Simulation summary

RhPdZnAl in No. 99 by HSE06 hybrid DFT => volume 14 Å³ per atom
TiPdAl in No. 194 by HISS => volume 15 Å³ per atom
ScBiSbInO6 in No. 146, under 6 GPa pressure by SevenNet-0 (machine-learned potential) => volume 13 Å³ per atom
NaBaNb2O6 in P4/mmm by BEEF-vdW => volume 13 Å³ per atom
TlPbI3 in No. 140 by DFT (PBEsol) => volume 44 Å³ per atom; vs measured: TlPbI3 (Cmcm): volume 40.81 Å³/atom (diffraction)
ordered In0.25Al0.75As0.25Sb0.75 in No. 8, biaxial ε∥ = +1%, (001) plane by SevenNet-0 (machine-learned potential) => volume 30 Å³ per atom
PbSiS4 in No. 82 by optB88-vdW (remark: doubtful: it relaxed to a cell whose proportions differ from the given one's by over 8%) => volume 26 Å³ per atom
Ti2PtPdGa2 in No. 187, under 12 GPa pressure by PET-MAD-S 1.6 (machine-learned potential) => volume 14 Å³ per atom
ordered ZrAgAl0.5Ga0.5 in No. 187 by DFT (PBEsol) (remark: doubtful: it relaxed to a cell whose proportions differ from the given one's by over 8%) => volume 18 Å³ per atom
ordered PbS0.25Se0.5Te0.25 in No. 160 by vdW-DF-C09 => volume 30 Å³ per atom
Heusler MnFe2Ga by HSE06 hybrid DFT (remark: not the ground state; doubtful) => volume 14 Å³ per atom
MoSiC2 in Pmn21 by MACE-MPA-0 (machine-learned potential) => volume 12 Å³ per atom
Mg2Cd3Te5 in I-4m2 by DFT-LDA => volume 33 Å³ per atom
PbCaS2 in R-3m by DFT-LDA => volume 23 Å³ per atom
GaBr2I in P63/mmc by DFT (PBEsol) => volume 39 Å³ per atom
ordered Sn0.4Ge0.6S0.4Se0.6 in No. 160, -0.75% strain applied along the [0001] axis by DFT-LDA (remark: doubtful: it relaxed to a cell whose proportions differ from the given one's by over 8%) => volume 22 Å³ per atom